Simulation summary

copper in Fm3̄m (under an applied pressure of 1.5 GPa) was studied in SCAN, where its computed band-gap energy equals 0.00 eV. Experimentally, Cu (Fm-3m) at ambient pressure has a band gap of 0 eV (a metal, no gap). Within GGA-PBEsol, chalcopyrite copper gallium diselenide is found to have a compression modulus of 71 GPa. In experiments on it, the bulk modulus is 71 GPa (chalcopyrite). Li2AlGaTe4 in I-4 was studied in PET-OMAD-S (machine-learned potential), where its volume equals 29.4 Å^3/atom. Within LDA, CaZn2Sb2 in P-3m1 is found to have a volume of 24.0 Å^3/atom. When it is measured, the volume is 25.50 Å³/atom (diffraction).